Simulation summary

According to r2SCAN, CoPdB2 (Pmc21) (remark: doubtful: it includes the strain energy of another functional's geometry) has a heat of formation of 0.0 eV atom⁻¹.
At the PBEsol level, orthorhombic NbNiPt (Pma2, orthorhombic) (in the NbCuNi lattice) shows an electronic density of states near the Fermi level (within about 0.4 eV) of 1.084 states/eV per atom.
According to HSE06, RbPbI3 (R-3c) (remark: doubtful: the result may have an error that comes from the set-up or the analysis) has an electron effective mass of 0.28 m0.
At the SCAN level, hexagonal Hf2TaB6 (P6/mmm, hexagonal) shows a volume per atom of 9 Å^3/atom.
At the BLYP+U level, hexagonal HoCo3Cu2 (P6/mmm, hexagonal) shows an electronic density of states near the Fermi level (within about 0.2 eV) of 0.863 states/eV per atom, a spin polarisation near the Fermi level of -47.01 % and a maximum site-projected spin moment of 3.859 μB.
At the vdW-DF2 level, tetragonal VMo8 (I4/mmm, tetragonal) shows a volume per atom of 17 Å^3/atom.
At the optB88-vdW level, monoclinic Cs4IrS4 (C2/m, monoclinic) (remark: not the ground state; doubtful: the gap is so narrow that the bands may be crossed or inverted) shows a calculated Eg of 0.1 eV.
At the TM level, rhombohedral CuGeO3 (R3c, rhombohedral) (remark: doubtful: it includes the strain energy of another functional's geometry) shows a heat of formation of -1.2 eV atom⁻¹.
According to PET-OMat-S (machine-learned potential), tetragonal Fe3Pt12Al (P4/mmm, tetragonal) (remark: not the ground state) has a C44 of 98.79 GPa, a νH of 0.335, a longitudinal wave speed cL in a polycrystal of 4.190 km/s, a speed of sound (shear waves, polycrystal) of 2.086 km/s and a ΘD (elastic) of 283.1 K.
According to PBEsol, trigonal Ba3FeTa2O9 (P-3m1, trigonal) (-1.5% biaxial strain parallel to (0001)) has a net magnetization of 0.3 Bohr magnetons per atom.
According to HISS, monoclinic Hf2InTe4 (P2/m, monoclinic) has a calculated Eg of 0.0 eV.
According to SevenNet-0 (machine-learned potential), Ba2GaAgO4 (P4/mmm) (remark: without LO-TO splitting) has a highest phonon wavenumber at q = 0 (without LO–TO splitting) of 520 cm^-1.
At the r2SCAN level, triclinic Cu4Hg2SiGeS4Se4 (P1, triclinic) (-2.4% biaxial strain parallel to (010)) shows an energy difference ΔE with respect to the unstrained lattice of 10.44 meV per atom and a mean in-plane stress (negative in compression) of -3.161 GPa.
At the MACE-MPA-0 (machine-learned potential) level, tetragonal ZrWCoSi2 (I-4m2, tetragonal) shows a Hill-averaged shear modulus GH of 34.07 GPa, a Young's modulus (Voigt–Reuss–Hill average) of 95.61 GPa, a C11 of 173.6 GPa, a C12 of 163.4 GPa, a C13 of 140.2 GPa and a C33 of 261.4 GPa.
According to LDA, tetragonal CsLi2Br3 (P-4m2, tetragonal) has a bulk elastic modulus of 23 GPa.
At the LDA level, BaRh2B2 (I4/mmm) shows a heat of formation of -0.5 eV atom⁻¹.
At the PBEsol level, NaAs3O4I2 (Amm2) (at 4 GPa) shows a mh* (harmonic average over directions) of 0.540 m0.
At the PBEsol+DMFT level, tetragonal Sc2PdSb3 (P-4m2, tetragonal) shows a maximum dynamically screened moment of a d shell in the paramagnetic state of 0.011 μB, a largest unscreened (instantaneous) d-shell local moment of 0.697 μB and a quasi-particle mass in units of the bare band mass of 1.004.
According to MN15-L, LaScRu2O6 (R3) has a net magnetization of 0.2 Bohr magnetons per atom.
According to r²SCAN+rVV10, trigonal ZrSn2PtS8 (P3m1, trigonal) (+2% strain applied along the [1-100] axis) has a unit-cell parameter a of 3.683 Å, a c of 22.77 Å, a D_calc of 4.902 g/cm³, an average distance from each atom to its closest neighbor of 2.523 Å, a shortest S–X distance (X in the first shell) of 2.410 Å and a distance from S to its farthest first-shell neighbor of 2.592 Å.
According to HSE06, orthorhombic ordered Ba0.25Ca0.75O (Cmmm, orthorhombic) has a calculated Eg of 4.3 eV.
In experiments on unstrained InN (P63mc), the band gap is 0.7 eV (300 K, direct). According to HSE06, wurtzite InN (P63mc, hexagonal) ([1-100], [11-20] shear strain component = +1.12%) has a calculated minimum direct band gap of 0.707 eV, an energy difference ΔE with respect to the unstrained lattice of 0.370 meV per atom and a shear stress σs of 0.692 GPa.
According to r2SCAN, tetragonal BaMg2AgSi (I4mm, tetragonal) has a unit-cell parameter a of 4.577 Å, a c of 12.00 Å, a D_calc of 4.252 g/cm³, an average distance from each atom to its closest neighbor of 2.871 Å, a shortest Mg–X distance (X in the first shell) of 2.763 Å and a distance from Mg to its farthest first-shell neighbor of 2.901 Å.
At the evGW@r²SCAN level, triclinic C14H14N4O6 (P-1, triclinic) (at p = 3 GPa) shows a calculated Eg of 5.1 eV.
At the MACE-MPA-0 (machine-learned potential) level, cubic Cr3Si (Fm-3m, cubic) shows a bulk elastic modulus of 211 GPa.
According to PBEsol, orthorhombic Ag4Co (Ibam, orthorhombic) has a bulk elastic modulus of 122 GPa.
According to PBEsol, tetragonal ordered Ba0.75Ca0.25Se (P4/mmm, tetragonal) has a volume per atom of 33 Å^3/atom.
According to r2SCAN, CaPdSn2 (Cmcm) has a volume per atom of 23 Å^3/atom.
At the r2SCAN level, MnPd2Ga (Fm-3m) shows an electronic density of states near the Fermi level (within about 0.2 eV) of 0.428 states/eV per atom, an average vF of 7.764 10⁵ m/s, a spin polarisation near the Fermi level of -18.07 % and a maximum site-projected spin moment of 4.102 μB.
At the LDA+SOC level, CaNbS3 (Pm-3m) (on the lattice of SrNbS3) shows an electronic density of states near the Fermi level (within about 0.2 eV) of 0.287 states/eV per atom.
In experiments on unstrained MoGe2 (Pnma), the volume is 15.65 Å³/atom (diffraction). At the PBEsol level, β-MoGe2 (I4/mmm) (+0.8% uniaxial strain along [110]) shows a volume per atom of 15 Å^3/atom.
According to GFN1-xTB (tight binding), Ag8Si (I4/mmm) has a bulk elastic modulus of 117 GPa.